Simulation summary

With hybrid DFT (HSE06), we obtain for B2 VRu [Pm-3m] (at 16 GPa) a volume per atom of 12.5 Å^3/atom. Measurements on VRu (Pm-3m) at ambient pressure find a volume of 13.50 Å³/atom (diffraction).
Calculations on Ga4 Ge2 La2 Ni1 [I4/mmm] with MACE-MPA-0 (machine-learned potential) yield a bulk modulus B0 of 65 GPa.
Calculations on NiAs-type nickel sulphide with DFT (r2SCAN) yield a volume per atom of 13.1 Å^3/atom. In the lab, it shows a volume of 13.71 Å³/atom (300 K, diffraction).
With DFT-LDA, we obtain for Br1 Se2 [C2/m] (lattice fixed to that of Se2Cl) a calculated band gap of 0.16 eV.
Calculations on Mn1 Pd9 V2 [P4/mmm] with PBEsol+SOC yield a magnetic moment of 0.48 μ_B/atom.
Calculations on Al4 As3 Ga4 P5 [Pmm2] (at 4 GPa) with PBEsol+D3(BJ) yield a median photon energy hν for optical transitions of 4.482 eV.
With DFT (r2SCAN), we obtain for antimony(III) sulfide [R-3c] (at 1 GPa) a volume per atom of 26.5 Å^3/atom. In experiments on Sb2S3 (Pnma) at ambient pressure, the volume is 24.16 Å³/atom (diffraction).
Calculations on Cr1 Nb1 Pt6 [P-6m2] with DFT (r2SCAN) yield a degree of spin polarisation around EF of 40.36 %, a G_VRH of 84.36 GPa, a Young's modulus (Voigt–Reuss–Hill average) of 227.6 GPa, an elastic stiffness constant C11 of 391.6 GPa, an elastic stiffness constant C12 of 185.6 GPa and an elastic stiffness constant C13 of 183.0 GPa.
Calculations on Cu2 Rh1 Ti1 [I4/mmm] (under uniaxial strain of -3% in the [100] direction) with BLYP yield a calculated band gap of 0.00 eV.
Calculations on In5 N4 P1 [R3m] with DFT (r2SCAN) yield a volume per atom of 17.4 Å^3/atom.
With HSE06+D3, we obtain for C6H6IP [P21/m] (under uniaxial strain of -1.6% in the [010] direction) a distance from P to its farthest first-shell neighbor of 1.722 angstrom.
With PBEsol+DMFT, we obtain for Ru1 Ta3 [P4/mmm] (-1.5% isotropic strain within the (001) plane) a largest screened d-shell local moment in the paramagnetic phase of 0.065 μ_B, a maximum equal-time d-shell moment of 1.500 μ_B and a quasi-particle mass in units of the bare band mass of 1.032.